Simulation summary

orthorhombic Nb2Ta2AlLiO12 (space group Cmm2, no. 35); DFT-r2SCAN; formation energy -2.98 eV/atom
orthorhombic Zn3As2O6 (space group Pbam, no. 55); DFT-r2SCAN; formation energy -1.52 eV/atom
triclinic TiSc4Pb2O12 (space group P-1, no. 2); DFT-r2SCAN; formation energy -2.82 eV/atom
hexagonal SnRaO3 (space group P63/mmc, no. 194); r²SCAN+rVV10; formation energy -2.46 eV/atom
TiSn2O4 (space group P42/mbc); DFT-r2SCAN; formation energy -2.21 eV/atom
cubic Cu22Ca6Li (space group Fm-3m, no. 225); DFT-r2SCAN; formation energy -0.07 eV/atom
monoclinic TaAu3Zn2O6 (space group C2/m, no. 12); DFT-r2SCAN; formation energy -1.41 eV/atom
orthorhombic Ag2Rb2TeS (space group Pmma, no. 51); HSE06+D3; formation energy -0.72 eV/atom
CuAlSiTe4 (space group I-4); r²SCAN+rVV10; formation energy -0.24 eV/atom
rhombohedral Pt3Mg2O8 (space group R-3m, no. 166); B3LYP; formation energy -1.35 eV/atom
skippenite (Bi2TeSe2) (space group R-3m); r²SCAN+D4; formation energy -0.35 eV/atom; vs measured: formation enthalpy = -128 kJ/mol
orthorhombic Ga6Re5WSi6 (space group Cmm2, no. 35); DFT-r2SCAN; formation energy -0.28 eV/atom
monoclinic PtPd3Sb4 (space group C2/m, no. 12); OFR2; formation energy -0.43 eV/atom
rhombohedral Pb2SrLi6O6 (space group R-3, no. 148); DFT-r2SCAN; formation energy -1.82 eV/atom
BaCaSiO4 (space group Pnma); DFT-r2SCAN; formation energy -3.27 eV/atom
tetragonal Ca2SrBr2F4 (space group I4/mmm, no. 139); DFT-r2SCAN; formation energy -3.61 eV/atom
monoclinic SrO2 (space group C2/c, no. 15); DFT-r2SCAN; formation energy -2.10 eV/atom; vs measured: SrO2 (I4/mmm): formation enthalpy = -633.6 kJ/mol, or -2.189 eV/atom (298 K, Kubaschewski thermochemical tables)
LiB6C (space group Amm2); r²SCAN+rVV10; formation energy -0.27 eV/atom
orthorhombic SnPbSe2 (space group Amm2, no. 38); vdW-DF3-opt2; formation energy -0.49 eV/atom
KTaO3 (space group Pm-3m); DFT-PBEsol; formation energy -2.74 eV/atom; vs measured: formation enthalpy = -1408 kJ/mol (perovskite, powder, calorimetry)
rhombohedral Pd2Rh4Ru (space group R-3m, no. 166); DFT-PBEsol; formation energy 0.03 eV/atom
monoclinic Ni7Mg3B2C (space group Cm, no. 8), spin polarisation off; DFT-r2SCAN; formation energy -0.17 eV/atom
monoclinic Nb2Th2C3 (space group C2/m, no. 12); DFT-r2SCAN; formation energy -0.48 eV/atom
hexagonal TaTi2CsS6 (space group P-6c2, no. 188); DFT-r2SCAN; formation energy -1.53 eV/atom